CaMgSi in F4̄3m, #216 / PBE / volume: 26 Å³/atom; vs lab value: CaMgSi (Pnma): volume = 22.68 Å³/atom (100 K, diffraction)
ordered Ga₀.₅Al₀.₅ in Aem2, #39, Cd atom occupying a Ga lattice site (Cd_Ga), site fraction 1/16 / optB88-vdW / density of states within about 0.4 eV of the Fermi level: 0.236 states/eV per atom
GeSiO4 in I41md, neutral Si-on-Ge antisite, 48-atom cell / r2SCAN / computed widest gap near the Fermi level: 3.835 eV / computed gap between filled and empty levels: 3.835 eV
MgTaNbO₆ in P4₂nm, #102, neutral vacant Ta site (Va_Ta), 36-atom supercell / PBE / mean outward shift of the defect site's first shell of neighbours: 0.257 Å / largest shift of a host atom: 0.655 Å
Fe3CoPdNi in P4mm / r2SCAN / density of states within about 0.4 eV of the Fermi level: 0.662 states/eV per atom / spin polarisation near the Fermi level: -60.53 % / largest spin moment on one atom: 3.133 μB
K₂S in Fm3̄m, #225, As atom occupying a S lattice site (As_S), site fraction 1/8 / PBEsol (remark: doubtful: it includes the strain energy of another functional's geometry) / substitution energy: 3.1 eV
InTe in P63/mmc, sheet, 2 layers / PBEsol+D3 / electron affinity: 3.9 eV
cementite-type Pd₃P, (0 1 0) facet, 11.1 Å thick film / PW91 / work function: 4.5 eV
NaLiSe in F4̄3m, #216 / PBE+D3 / volume: 22 Å³/atom
Ge₄H, sheet / r2SCAN / electron affinity: 4.1 eV
Rb₂Hf₂O₅ in P4/mmm, #123, neutral vacant O site (Va_O) (6-fold site), 36-atom supercell / PBE / mean outward shift of the defect site's first shell of neighbours: 0.020 Å / largest shift of a host atom: 0.061 Å
Nb₂Se₈I in I422, #97 / MACE-MPA-0 (machine-learned potential) / highest zone-centre vibration of the computed cell: 275.4 cm⁻¹
Hf2TiS6 in P-3m1, neutral S vacancy (site 2 of 3), 36-atom cell, from the pure elements / SevenNet-l3i5+D3(BJ) (machine-learned potential) / defect formation energy: 2.4 eV
TiNbGa₂ in Pmmm, #47, (1 1 0) facet, 11.4 Å thick film / PBE / density of states within about 0.2 eV of the Fermi level: 0.882 states/eV per atom
MoAlSi in P3₂12, #153, (0001) facet, 4.4 Å thick film / PBEsol / surface energy: 2.1 J/m2
BiSbTe₃, neutral Bi-on-Sb antisite (Bi_Sb) in a sheet, 20-atom supercell, elemental reference states / MACE-MPA-0 (machine-learned potential) / defect formation energy: -0.3 eV